## hexagonal Ag3PS4 (P6_3mc, No. 186)
r2SCAN+D4 results
volume: 21.2 Å³ per atom
measured: Ag3PS4 (Pmn21): volume 21.32 Å³/atom (diffraction)

## orthorhombic Cs2CuAuO2 (Imm2, No. 44)
HSE06+D3 results
energy of formation: -0.89 eV per atom

## orthorhombic Rb4Mn3F12 (Cmmm, No. 65)
r2SCAN+U results
remark: the magnetic order is undecided
largest atomic moment: 4.20 μB
magnetisation: 0.00 T
lead of parallel spins over the best other order: -17 meV per magnetic atom

## tetragonal TlTaN2Br6 (I-4m2, No. 119)
r2SCAN+rVV10 results
net moment: 0.00 μB per atom

## cubic Ne2LuInF6 (Fm-3m, No. 225)
r²SCAN results
calculated band gap: 5.92 eV

## orthorhombic Sc5Al2Si (Cmcm, No. 63)
GGA-PBE results
density: 3.01 g/cm³
energy above competing phases: 41 meV/atom
cohesive energy: 4.47 eV/atom
states at Fermi level: 1.07 per eV per atom

## rhombohedral Cs2Pd3Pb4 (R-3m, No. 166)
r²SCAN results
density: 7.50 g/cm³
energy above competing phases: 184 meV/atom
cohesive energy: 2.93 eV/atom
states at Fermi level: 0.87 per eV per atom

## cubic La3Cu3Bi4 (I-43d, No. 220)
HSE results
volume: 25.5 Å³ per atom

## BaLaTl2 (Fm-3m)
r2SCAN+rVV10 results
bulk modulus: 40 GPa

## sulvanite Cu3NbSe4 (P-43m)
r²SCAN results
energy to give off solid Se: 0.91 eV per Se atom
mass that the first step gives off as Se: 31.6 %

## tetragonal Nd2O2Te (I4/mmm, No. 139)
r²SCAN results
volume: 21.3 Å³ per atom
measured: volume 20.75 Å³/atom (diffraction)

## CoFeO(AsO4) (C2/c)
r2SCAN+U results
volume: 11.9 Å³ per atom

## tetragonal Cs2AgCl4 (P4/mmm, No. 123)
HSEsol results
calculated band gap: 1.70 eV

## orthorhombic Rb2SnSb2 (Ibam, No. 72)
r2SCAN+rVV10 results
calculated band gap: 0.78 eV

## tetragonal Be2SiO4 (I-4, No. 82)
HSE results
volume: 8.5 Å³ per atom
measured: Be2SiO4 (R-3): volume 8.85 Å³/atom (diffraction)

## triclinic CrTi2O5 (P-1, No. 2)
r2SCAN+U results
density: 4.48 g/cm³
energy above competing phases: -2 meV/atom

## trigonal NaPuF4 (P3, No. 143)
r²SCAN results
energy of formation: -3.77 eV per atom

## triclinic PH2Cl3 (P1, No. 1)
r2SCAN+D3 results
net moment: 0.00 μB per atom

## tetragonal RbCd2As4 (I4/mmm, No. 139)
the learned potential PET-MAD, at its own relaxed structure and not DFT's results
volume in a learned potential, at its own relaxed structure: 29.25 Å³ per atom
formation energy in a learned potential, at its own relaxed structures: -0.175 eV per atom
energy above rivals in a learned potential, at its own relaxed structures: 147 meV per atom

## cubic Ba2CrRuO6 (Fm-3m, No. 225)
r2SCAN+U results
largest atomic moment: 2.32 μB
magnetisation: 0.00 T
lead of parallel spins over the best other order: -236.2 meV per magnetic atom

## rhombohedral AgNiF3 (R-3c, No. 167)
r2SCAN+U results
largest atomic moment: 1.74 μB
magnetisation: 0.00 T
lead of parallel spins over the best other order: -52.6 meV per magnetic atom

## monoclinic CuCl2 (C2/m, No. 12)
GGA-PBE results
net moment: 0.00 μB per atom

## Ba2HgWO6 (I4/m)
r²SCAN results
energy of formation: -2.40 eV per atom

## defect chalcopyrite HgGa2Te4
r²SCAN results
density: 6.17 g/cm³
energy above competing phases: -22 meV/atom
cohesive energy: 2.55 eV/atom
measured: density 6.481 g/cm³ (tetragonal defect chalcopyrite type, X-ray density)

## orthorhombic LaLuSe3 (Cmcm, No. 63)
r²SCAN results
density: 6.83 g/cm³
energy above competing phases: -6 meV/atom
cohesive energy: 5.41 eV/atom

## tetragonal MnWO4 (I4_1md, No. 109)
GGA-PBEsol results
largest atomic moment: 3.55 μB
magnetisation: 0.00 T
lead of parallel spins over the best other order: -95 meV per magnetic atom
measured: MnWO4 (wolframite, monoclinic P2/c): ordered moment 4.5 μB (for Mn, 9 K, neutron diffraction)

## tetragonal RbSr2I4Br (I4/mcm, No. 140)
r2SCAN+rVV10 results
energy of formation: -1.98 eV per atom

## orthorhombic SrBr2 (Pnnm, No. 58)
r²SCAN results
energy of formation: -2.39 eV per atom
measured: SrBr2 (P4/n): formation enthalpy -716 kJ/mol (298 K)

## tetragonal KSn2Cl5 (I4/mcm, No. 140)
r2SCAN+rVV10 results
density: 3.50 g/cm³
energy above competing phases: -15 meV/atom
cohesive energy: 3.29 eV/atom

## rhombohedral Na5Cr2Nb3O10 (R3m, No. 160)
r²SCAN results
net moment: 0.00 μB per atom

## orthorhombic ordered Rb0.2K0.8Cl (Pmmn, No. 59)
r2SCAN+rVV10 results
density: 2.07 g/cm³
cohesive energy: 3.36 eV/atom

## monoclinic CuBr2 (C2/m, No. 12)
rev-vdW-DF2 results
density: 4.95 g/cm³
energy above competing phases: -42 meV/atom
states at Fermi level: 0.69 per eV per atom
measured: density 4.71 g/cm³ (293 K)